{"formula": "3R-TaS2", "sg": "R3m", "xc": "vdW-DF-cx", "calculated energy band gap [eV]": 0.0}
{"formula": "Li2BiCuI6", "sg": "R3", "xc": "hybrid DFT (HSE06)", "calculated minimum vertical gap between the valence and conduction bands [eV]": 3.17}
{"formula": "cubic LuThRh6", "sg": "#225", "case": "wavelength: 633, thickness: 10", "xc": "DFT-PBEsol", "average C_abs/V of a small sphere in water (λ = 400–700 nm) [μm² per μm³]": 21.2, "average C_abs/V of a small sphere in water (λ = 700–1350 nm) [μm² per μm³]": 2.7, "average interband ε_2 from 800 to 2500 nm": 54.7}
{"formula": "monoclinic Ba3SrTi3GeO12", "sg": "#4", "xc": "DFT (r2SCAN)", "minimum principal strain per unit electric field along the polar axis [pC/N]": -31.2, "maximum thickness-shear electromechanical coupling coefficient k² [%]": 60.4, "maximum e31,f [C/m2]": 9.66, "maximum piezoelectric energy-harvesting FOM (e31,f)²/(ε_0ε_r) [GPa]": 53.0}
{"formula": "triclinic Nd3Gd(BO3)4", "sg": "#1", "xc": "r²SCAN, quasi-harmonic to first order", "α_V/3 at 300 K (r2SCAN) [10⁻⁶/K]": 7.8, "mean α_L (r²SCAN, 300–1000 K) [10⁻⁶/K]": 8.8, "average Grüneisen parameter at 300 K (r2SCAN)": 0.80, "(∂P/∂T)_V at 300 K (r2SCAN) [MPa/K]": 1.80}
{"formula": "MgSc6S8", "sg": "Fm-3m", "xc": "DFT-PBEsol", "formation energy from the elements [eV atom⁻¹]": -2.0}
{"formula": "PbMn2O6", "sg": "P-31m", "xc": "r²SCAN+rVV10", "total magnetic moment per atom [Bohr magnetons per atom]": 0.0}
{"formula": "cubic Hg3Te2Br2", "sg": "#199", "xc": "r²SCAN+rVV10", "mean atomic volume [Å³ per atom]": 31, "expt.": "volume 31.01 Å³/atom (diffraction)"}
{"formula": "tetragonal K3Ta(O2)4", "sg": "#121", "xc": "r²SCAN, of the electrons alone, at long wavelengths", "refractive index (RI)": 1.613, "birefringence": 0.019}
{"formula": "cubic La3CdO", "sg": "#221", "xc": "PBEsol, at 300 K with vibrations", "finite-temperature volume V at 300 K (DFT-PBEsol, vibrations included) [Å³ per atom]": 25.33}
{"formula": "orthorhombic CsGaSiO4", "sg": "#33", "xc": "DFT (r2SCAN)", "electronic contribution to the dielectric constant": 2.64, "lowest zone-center optical phonon frequency [cm-1]": -21, "ω_max(Γ) with LO–TO splitting [cm-1]": 1121}
{"formula": "orthorhombic LiP5", "sg": "#36", "xc": "DFT (r2SCAN)", "formation energy from the elements [eV atom⁻¹]": -0.2}
{"formula": "orthorhombic CsNaTiO3", "sg": "#63", "xc": "r²SCAN+rVV10", "total magnetic moment per atom [Bohr magnetons per atom]": 0.0}
{"formula": "trigonal Tl2SnSb2S6", "sg": "#147", "xc": "r²SCAN+rVV10", "crystallographic density D_x [g/cm3]": 5.43, "ΔE vs. competing phases [meV/atom]": 19, "crystal binding energy relative to isolated atoms [eV atom⁻¹]": 3.36}
{"formula": "orthorhombic Li3AlAs2", "sg": "#72", "xc": "DFT (r2SCAN)", "calculated Kane energy E_P of the lowest direct interband transition [eV]": 0.09}
{"formula": "rhombohedral BiBr3", "sg": "#167", "xc": "DD-RSH-CAM with spin-orbit coupling", "calculated lowest direct band-to-band transition energy minus band gap in DD-RSH-CAM [eV]": 0.00}
{"formula": "SrY4As4", "sg": "I4/mmm", "xc": "DFT (r2SCAN)", "maximum local moment m_max [μ_B]": 0.05, "μ_0M [T]": 0.02, "absolute spin polarisation at the Fermi level [%]": 45}
{"formula": "hexagonal BiTeCl", "sg": "#186", "case": "temperature: 300", "xc": "Boltzmann equation in PET-MAD (on a structure that the potential relaxed and DFT didn't)", "cutoff MFP giving half of the total lattice thermal conductivity at 300 K by the BTE with a machine-learned force field [nm]": 22.9}
{"formula": "monoclinic Ba2LaN2Cl", "sg": "#7", "case": "start: r²SCAN", "xc": "G0W0@r²SCAN", "smallest direct quasiparticle gap from G0W0 on top of r2SCAN [eV]": 2.17, "difference between the direct and fundamental band gaps (G0W0 from r2SCAN) [eV]": 0.02}
{"formula": "scheelite-type CaMoO4", "sg": "#88", "xc": "r²SCAN+rVV10", "mean atomic volume [Å³ per atom]": 13, "expt.": "volume 12.98 Å³/atom (diffraction)"}
{"formula": "La2Ge2Br", "sg": "I41/amd", "xc": "PET-MAD, harmonic (on a structure that the potential relaxed and DFT didn't)", "wavenumber of the lowest-lying q = 0 optical phonon computed with an ML potential (negative for an unstable mode) [cm-1]": 23, "highest Γ-point phonon frequency without LO-TO splitting (machine-learning potential) [cm-1]": 172, "minimum phonon frequency over cell-doubling q-points with a machine-learned interatomic potential (negative values denote imaginary frequencies) [cm-1]": 15, "most negative phonon frequency (MLIP, 0 if no imaginary modes) [cm-1]": 0, "phonon ω_max (MLIP) [cm-1]": 187, "average vibrational frequency calculated with a machine-learned force field [cm-1]": 112}
{"formula": "NaMoO3", "sg": "Pnma", "xc": "DFT (r2SCAN)", "total magnetic moment per atom [Bohr magnetons per atom]": 0.0}
{"formula": "fluorite-type CuAl2", "xc": "DFT-PBEsol", "logarithmically averaged phonon energy ħω_log [meV]": 25.7, "λ⟨ω²⟩ [meV²]": 234}
{"formula": "rhombohedral RbGeBr3", "sg": "#161", "xc": "DFT (r2SCAN)", "calculated energy band gap [eV]": 1.8, "expt.": "RbGeBr3 (perovskite): band gap 2.74 eV"}